formula	symmetry	system	theory	remark	net magnetic moment [μB/atom]	experimental value
Ga2In6Mn	P-62m, #189	-	DFT (PBEsol)	doubtful: it relaxed to a cell whose proportions differ from the given one's by over 8%	0.3	-
Mg2Ti3	R-3m, #166	-	PBEsol+SOC	-	0.4	-
rutile MoO2	P42/mnm	-	SCAN+rVV10	-	0.7	-
VMo2S4	C2/m	-	HSE06 hybrid DFT	not the ground state	0.4	-
CoMoW2	Ama2, #40	-	PBEsol+SOC	-	0.3	-
AlFe2Ge	P4/mmm, #123	-	PBEsol+SOC	-	0.0	-
MoNiRh	P63/mmc, #194	in the TaRhNi lattice	DFT (PBEsol)	-	0.3	-
Br6VZr	P-31m, #162	at 4.5 gigapascals	HISS	-	0.0	-
Dy2O2Se	P-3m1, #164	-	r2SCAN meta-GGA	-	2.0	-
AlMnPdRu	F-43m, #216	-	WC	not the ground state	1.0	-
HgMn3Te4	R3m, #160	-	HSE06 hybrid DFT	not the ground state	1.9	-
CaNi4O8	R-3m, #166	-1.5% uniaxial deformation along [0001], cell otherwise fixed	HSE06 hybrid DFT	-	0.2	-
MgNiO2	I41/amd, #141	ε_biax = -1% in the (001) plane	DFT-LDA	not the ground state	0.2	-
LaNaO4V	P4/nmm, #129	-2.25% uniaxial strain parallel to [001]	HSE12	not the ground state	0.1	-
Cu2Sb-type MnAlGe	P4/nmm	-2% uniaxial strain along [001]	r2SCAN meta-GGA	-	0.8	MnAlGe (P4/nmm): net moment = 0.567 μB/atom (extrapolated to 0 K, by magnetisation measurements, on a single crystal)
GaNiPdSc	F-43m, #216	in the TiPdNiGa lattice	HLE17	-	0.0	-
Co2GaHf	Fm-3m, #225	-1% uniaxial strain parallel to [111]	r2SCAN meta-GGA	-	0.3	unstrained Co2GaHf (Fm-3m): saturation moment per atom = 0.15 μB
Heusler NbCo2Al	Fm-3m	+0.8% biaxial strain in the (001) plane	WC	-	0.5	unstrained NbCo2Al (Fm-3m): saturation moment per atom = 0.338 μB (at 4.2 or 5 K)
cubic NNi4	-	ε_biax = +2.4% in the (001) plane	DFT (PBEsol)	-	0.3	-
TiFeCuIn	F-43m	-	DFT-LDA	not the ground state	0.2	-
D019 WCo3	P63/mmc	-3% uniaxial strain along [0001], other dimensions held	WC	-	0.2	-
CrCu3Se4	P-43m, #215	-	optB86b-vdW+SOC	-	0.1	-
Co2DyTi2	I4/mmm, #139	-1.5% uniaxial strain parallel to [100]	r2SCAN meta-GGA	-	1.0	-
Co4FeNi3	Im-3m, #229	-	DFT-LDA	-	1.3	-
AlB2Mn2 MAB phase	Cmmm, #65	+2% uniaxial strain parallel to [100]	r2SCAN meta-GGA	-	0.2	-
AlCo4Ti3	Im-3m, #229	-	AM05	-	0.2	-
NiZn3	I4/mmm	on the lattice of NiAu3	WC	-	0.0	-
IrMoO6Ru	P3m1, #156	ε_biax = -0.5% in the (0001) plane	r2SCAN meta-GGA	-	0.2	-
F2Fe2OPb2S2	I4/mmm, #139	-	DFT (PBEsol)	-	0.8	-
MnRh4Ta3	I4/mmm, #139	-	r2SCAN meta-GGA	-	0.4	-
Hf2MnN	Cmcm	-	r2SCAN meta-GGA	-	0.9	-
FeInMn2	P4/mmm, #123	-	DFT (PBEsol)	-	1.8	-